Calculated properties

r²SCAN predicts that BaMn2Sn2 (I4/mmm, No. 139) has an electronic DOS in a window of about ±0.2 eV centered on the Fermi energy of 0.221 states/eV per atom and a largest single-site spin moment (m_max) of 4.099 μ_B.
PBEsol gives Al2Ga3InN6 (Cm, No. 8) a calculated bandgap of 1.53 eV.
SevenNet-0 (machine-learned potential) gives Cu2InGaSe2S2 (Fmm2) (remark: without LO-TO splitting) an ω_max(Γ) of 281 cm-1.
PET-OMAD-S (machine-learned potential) predicts that GaLaPd2 (R-3m, No. 166) has an average volume per atom of 20.3 Å³/atom.
BEEF-vdW predicts that Cu4HfTe4 (I-42m, No. 121) has an E_form of -0.29 eV/atom.
PBEsol predicts that chalcopyrite CuGaTe2 (I-42d, No. 122) (-1.5% uniaxial strain along [110]) has a min. optical phonon freq. at Γ (imag. as negative) of 55.25 cm-1.
r²SCAN predicts that Gd3OY (Pm-3m, No. 221) (at 0.5 GPa) has an electronic DOS in a window of about ±0.2 eV centered on the Fermi energy of 0.728 states/eV per atom, a spin polarization near the Fermi level of 27.79 % and a largest single-site spin moment (m_max) of 7.177 μ_B.
HSEsol+SOC predicts that AuPd (P3m1) has an electronic DOS in a window of about ±0.2 eV centered on the Fermi energy of 0.547 states/eV per atom and a mean Fermi velocity ⟨v_F⟩ of 5.147 10⁵ m/s.
PBEsol predicts that ordered YSc0.5In0.5N2 (I4/mmm, No. 139) has an electron effective mass m* of 0.14 m_e.
EAM (force field) gives Al7Pt (Fm-3m, No. 225) (remark: without LO-TO splitting) an ω_max(Γ) of 331 cm-1.
PBEsol+U predicts that BCuSeTe (Cc, No. 9) has an electron effective mass m* of 0.41 m_e.
r²SCAN gives Co2CuSn (P4/mmm) (remark: doubtful: it relaxed to a cell whose proportions differ from the given one's by over 8%) an electronic DOS in a window of about ±0.4 eV centered on the Fermi energy of 0.630 states/eV per atom, a spin polarization near the Fermi level of -44.93 %, a highest zone-center phonon frequency of the computed cell of 260.9 cm-1 and a largest single-site spin moment (m_max) of 1.655 μ_B.
PBEsol gives CaMn2P2 (I4/mmm, No. 139) a lattice parameter along the a axis of 3.812 Å, a c-axis lattice parameter of 9.859 Å, a density of 4.912 g/cm^3, a mean distance to the closest neighbouring atom of 2.380 Å and an average bond length from Ca to its 16 closest atoms of 3.058 Å.
CAM-B3LYP predicts that Rb2K2SeS (Pmn21) (-1% biaxial strain in the (010) plane) has a calculated bandgap of 5.72 eV.
PET-OMat-S (machine-learned potential) predicts that BSiTa2 (P6_3/mmc, No. 194) has an average volume per atom of 14.4 Å³/atom.
HSEsol gives MgAlSiN3 (P21) a calculated lowest direct band-gap energy E_dir of 5.869 eV, a m_h* (harmonic average over directions) of 1.331 m_e, a G_Hill of 119.8 GPa, a Hill-averaged Young's modulus of 300.0 GPa, a Poisson's ratio (Hill) of 0.252 and a polycrystalline longitudinal elastic wave velocity v_l of 10.56 km/s.
SevenNet-0 (machine-learned potential) gives As2MnRhSr (F222, No. 22) a compression modulus of 51 GPa.
r²SCAN gives Al4CdSSb4 (R3m, No. 160) a min. optical phonon freq. at Γ (imag. as negative) of 34.36 cm-1.
PBEsol predicts that Cs2NaSe3TaTe (Cm, No. 8) has a polycrystalline longitudinal elastic wave velocity v_l of 2.118 km/s, a polycrystalline shear wave velocity of 1.102 km/s and a θ_D from the mean sound velocity of 111.4 K.
r²SCAN gives CGe4Si (P3m1, No. 156) (+2.25% uniaxial strain along [1-100], other dimensions held) an electronic DOS in a window of about ±0.2 eV centered on the Fermi energy of 0.073 states/eV per atom, an elastic strain energy of 4.656 meV per atom and a uniaxial stress (+ tensile, − compressive) of 3.472 GPa.
In experiments on BrOSc (Pmmn), the volume is 20.36 Å³/atom (293 K, diffraction). MACE-MPA-0+D3(BJ) (machine-learned potential) predicts that BrOSc (Imma, No. 74) has an average volume per atom of 20.3 Å³/atom.
LDA gives Hf2CN4 (P-3m1) an electron effective mass m* of 1.16 m_e.
HSE06 gives CoFeNNiZn (Pmmm, No. 47) a calculated bandgap of 0.00 eV.
HSE06 predicts that CdCu2SSe3Si (Cm, No. 8) (+1.6% uniaxial strain along [100]) has an average volume per atom of 22.0 Å³/atom.